Simulation summary

Compound  Case  Functional  Average volume per atom [A^3/atom]  observed
NiAs-type palladium monotelluride  ε_[1-100] = -1.2%, uniaxial  r2SCAN+rVV10  21.5  unstrained PdTe (P63/mmc): volume 21.17 Å³/atom (diffraction)